Q: What does PBEsol+U give for cubic TiBaO3 (Pm-3m) (+2% uniaxial deformation along [001], cell otherwise fixed)?
A: The CBM effective mass is 0.63 mₑ.
As measured, unstrained TiBaO3 (phase not stated) has an electron mass of 10 m_e (smallest effective mass, slightly oxygen-deficient).

Q: What does PBE+U give for MnCrSb2O6 (R3)?
A: The E_f is -1.8 eV/atom.

Task: estimate the DFT (PBEsol) result for Sn4Pb2S3Se3 (P2/m).
Answer: average volume per atom 26 A^3/atom

Q: What does DFT (PBE) give for Ga4AsSb3 (Amm2)?
A: The maximum distance from As to its first-shell neighbors is 2.586 Å.

Task: estimate the PET-OMat-S (machine-learned potential) result for W2NbTa (C2/m) (ordered C2/m structure with 67% unlike-atom pairs).
Answer: Voigt–Reuss–Hill shear modulus 67.08 GPa, Young's modulus (Voigt–Reuss–Hill average) 183.4 GPa, maximum zone-centre phonon frequency ω_max of the modelled cell 234.0 cm⁻¹ and ΔE relative to the P2/m configuration -0.305 meV atom⁻¹

Q: What does PBE+U give for Cs6MnGe2O8 (P-1)?
A: The average volume per atom is 24 A^3/atom.

Q: What does revPBE+D3(BJ) give for GeF2 (Pnma) (-0.75% isotropic strain within the (001) plane) (remark: doubtful)?
A: The mh* (harmonic average over directions) is 6.121 mₑ.

Task: estimate the DFT (PBEsol) result for InLaO3 (Imma).
Answer: average volume per atom 14 A^3/atom
In the lab, InLaO3 (Pnma) shows a volume of 13.97 Å³/atom (295 K, diffraction).

Q: What does r2SCAN meta-GGA give for Ti3C2Ge MAX phase (at p = 3 GPa)?
A: The volumetric strain is -1.530 %.

Task: estimate the DFT (PBE) result for GeSi3 (P3m1) (+1% isotropic strain within the (10-10) plane).
Answer: cell length c 6.510 Å, mass per unit volume 3.016 g/cc, average nearest-neighbor distance 2.396 Å, shortest bond length from Si to its first coordination sphere 2.387 Å, maximum distance from Si to its first-shell neighbors 2.462 Å and strain perpendicular to the (10-10) plane -0.423 %

Task: estimate the GW (G0W0 from LDA) result for ZnCdSSe (P3m1).
Answer: calculated lowest direct bandgap 1.220 eV
When Cd0.5Zn0.5S0.5Se0.5 (wurtzite, P63mc) is measured, the band gap is 2.43 eV (film, 300 K, optical transmission).

Q: What does DFT (PBEsol) give for a two-dimensional (2D) nanosheet of SnHf2S6 (constrained to the Hf2TiS6 lattice)?
A: The valence band maximum below the vacuum level is 6.2 eV.

Task: estimate the DFT (PBE) result for a sheet of WSeTe (remark: doubtful).
Answer: valence band maximum below the vacuum level 5.3 eV

Task: estimate the DFT-LDA result for MnP-type NiSi (Pnma).
Answer: electronic density of states near the Fermi level (within about 0.2 eV) 0.286 states/eV per atom

Task: estimate the DFT (PBEsol) result for ScAlNb2O8 (C222).
Answer: calculated band gap 1.9 eV

Q: What does DFT (PBEsol) give for Sn2GeSiO8 (Cmmm) (remark: doubtful: the differences between the cells may be largely numerical noise or rounding)?
A: The mh* (harmonic average over directions) is 1.360 mₑ.